Simulation summary

Ba3Ti4O9 in C2, (1 0 0) surface plane, BaO termination above O, from the bulk band edges by r²SCAN+U (remark: The ionisation energy lies outside the usual range, so it may be wrong) → ionization potential (IP) 1.46 eV
chalcopyrite MgGeP2, neutral Ge monovacancy, germanium-rich environment by DFT-r2SCAN (remark: ends as P on Ge's site beside a vacancy of P) → defect formation energy 2.09 eV
TaGe2 in P6_222 by DFT-r2SCAN → mean atomic volume 16.0 A^3/atom; vs lab value: volume = 15.79 Å³/atom (diffraction)
Ca2Ga2O5 in Ima2, neutral Ga monovacancy, Wyckoff position 4b (0.25, 0.57, 0.04), in the Ga-rich limit by DFT-r2SCAN → defect formation energy 7.30 eV
C4H8Cl2NpO3 in C2/c, (110) surface, ending in H (out of HC) over H, C, half a plane of H, half a plane of C, half a plane of H, C, O, C (out of HC) and O, from the bulk band edges by r²SCAN+rVV10 → conduction band minimum below the vacuum level 4.71 eV
Ba2Bi2O7 in Imma by r²SCAN with HSE06 band edges → p-type limit of EF − EV 0.86 eV, n-type doping limit below the CBM -1.47 eV
Zn3MnSe4 in I-42m, (001) surface, ending in half a plane of Zn over 2 Se, from the bulk band edges by DFT-r2SCAN → conduction band minimum below the vacuum level 3.71 eV
BaAl4O7 in Pnma, Ba self-interstitial by r²SCAN with HSE06 band edges (remark: further charges may be stable) → 0–0 transition energy for hole capture starting from charge state +1 5.16 eV, lattice reorganization energy λ (h⁺ capture, initial q = +1) 0.78 eV, average vibrational quantum for hole capture by a center of charge +1 58 meV, classical barrier ΔEb for non-radiative hole capture in the +1 charge state 6.19 eV, emission peak energy for radiative hole capture in charge state +1 4.38 eV, free-to-bound emission linewidth at 300 K (hole capture in charge state +1) 0.56 eV
Zr3O3N2 in Cm by DFT-r2SCAN → distance to the convex hull 3 meV atom⁻¹, atomisation energy per atom 7.30 eV/atom, density 5.08 g/cc
Ba2GdMoO6 in C2/m, (010) surface, ending in GdMoO4 over O, from the bulk band edges by r²SCAN+U → ionization potential (IP) 3.99 eV
Ag2SnTeS2 in Imm2 by r²SCAN+rVV10 → Sn–S nearest-neighbor distance 2.39 Å, Ag–S nearest-neighbor distance 2.52 Å, Sn–Te nearest-neighbor distance 2.81 Å
scheelite-type CaMoO4, O self-interstitial by r²SCAN with HSE06 band edges (remark: further charges may be stable) → (+2/+1) thermodynamic transition level above the valence band edge 0.35 eV, (+2/+1) thermodynamic transition level below the conduction band edge 4.53 eV, (+1/0) thermodynamic transition level above the valence band edge 1.17 eV, donor ionization energy (+1/0) 3.72 eV, (0/-2) thermodynamic transition level above the valence band edge 3.08 eV, (0/-2) thermodynamic transition level below the conduction band edge 1.80 eV
8H-SiC, substitutional Ti on the Si site, Wyckoff position 2b at (1/3, 2/3, 0.38), growth conditions that minimize the defect formation energy by r²SCAN with HSE06 band edges → formation energy with the Fermi level at midgap 2.34 eV
Mg2GaPN4 in Pmn2_1, Ga on the N site, Wyckoff site 4b, x = 0.22, y = 0.81, z = 0.09, growth conditions minimizing the defect formation energy by r²SCAN with HSE06 band edges (remark: further charges may be stable) → defect formation energy at the valence band maximum (q = +2) 1.53 eV, defect formation energy at the valence band maximum (q = +1) 2.99 eV, defect formation energy at the valence band maximum (q = 0) 5.32 eV, defect formation energy at the valence band maximum (q = -1) 8.26 eV, defect formation energy at the valence band maximum (q = -2) 12.22 eV
Al2Mo3O12 in Pbcn, substitutional C on the O site, Wyckoff 8d, x = 0.02, y = 0.18, z = 0.42 by DFT-HSE06 (remark: further charges may be stable) → (+1/0) thermodynamic transition level above the valence band edge 3.48 eV, donor ionization energy (+1/0) 1.80 eV, acceptor ionization energy (0/-1) 3.50 eV, (0/-1) thermodynamic transition level below the conduction band edge 1.79 eV, (-1/-2) thermodynamic transition level above the valence band edge 4.83 eV, (-1/-2) thermodynamic transition level below the conduction band edge 0.45 eV
gamma′-Co4N, neutral Co monovacancy, 1a position, fractional coordinates 0, 0, 0, cobalt-rich environment by DFT-r2SCAN → formation energy before relaxation 0.73 eV, change in total magnetic moment -1.4 μ_B